Calculated properties

Calculations on Sn2GeSiO8 (Cmmm) with PBEsol yield a V/N of 10 Å³/atom. With LAK, we obtain for B1 lead monoselenide (biaxially strained by +0.5% in the (111) plane) a V/N of 32 Å³/atom. Measurements on unstrained PbSe (Fm-3m) find a volume of 28.45 Å³/atom (120 K, diffraction). Calculations on CoPt3Cu2 (P3m1) (biaxially strained by -3% in the (11-20) plane) with PET-OMat-S (machine-learned potential) yield a V/N of 13 Å³/atom. With PET-OMat-S (machine-learned potential), we obtain for PbSiC2 (P63mc) a V/N of 14 Å³/atom. With PET-MAD-S 1.6 (machine-learned potential), we obtain for In3GaAs4 (R3m) a V/N of 27 Å³/atom. Calculations on Ti3Nb2N5 (R-3m) (pressure: 12 GPa) with PET-OMat-S (machine-learned potential) yield a V/N of 10 Å³/atom. Calculations on ScLaLuAlO6 (R3) with LDA yield a V/N of 11 Å³/atom. Calculations on MgCu2-type ScAl2 with PBE yield a V/N of 18 Å³/atom. With PET-OMat-S (machine-learned potential), we obtain for SnSi3O8 (C2/m) a V/N of 9 Å³/atom. Calculations on Ag2Bi (P6/mmm) with PBE yield a V/N of 23 Å³/atom. Calculations on CuAsH4 (Cmmm) with rev-vdW-DF2 yield a V/N of 9 Å³/atom. With PBE+U, we obtain for CaCr3Ni4O12 (Im-3) a V/N of 10 Å³/atom.